First-principles data

Formula  Space group  Case  measured  Method  Calculated band gap [eV]
TaNbS5  Pm  -  -  HSE06 hybrid DFT  0.00
AgCs2I6Lu  Fm-3m  +2.25% shear, axes [110] and [001]  -  HSE06@PBE  3.14
Al2CoNi  P2_1  under uniaxial strain of -3% in the [100] direction, other dimensions fixed  -  DFT (PBEsol)  0.00
fcc rubidium  -  -  Rb (phase not stated): band gap 0 eV (a metal, no gap)  PBE+D3(BJ)  0.00
manganese telluride (MnTe)  Fm-3m  NM calculation  MnTe (NiAs type, P63/mmc): optical gap 1.3 eV (approximate value)  DFT (PBEsol)  0.00
Mo6NaSe8  R-3  +1.2% (0001) biaxial strain  -  GFN1-xTB (tight binding)  0.00
molybdenum ditelluride (MoTe2)  -  atomically thin sheet, uniaxial strain of -0.75% in the sheet plane, transverse to the shortest primitive vector  -  PW91  0.00
niobium disulfide (NbS2)  P-3m1  -  NbS2 (2H, P63/mmc): band gap 0 eV (a metal, no gap)  GFN1-xTB (tight binding)  0.00
ordered W0.75Mo0.25O3  R-3  -1% (11-20) biaxial strain  -  DFT (PBE)  0.44
Rb2MgF4  I4/mmm  on the lattice of K2MgF4  -  r2SCAN meta-GGA  7.91
α-Si3N4  P31c  +0.75% biaxial strain in the (0001) plane  unstrained Si3N4 (P31c): optical gap 5.6 eV (powder, diffuse reflectance edge)  HSE06@PBE  5.95
C4HfNbW2  Pmm2  -  -  DFT (PBEsol)  0.00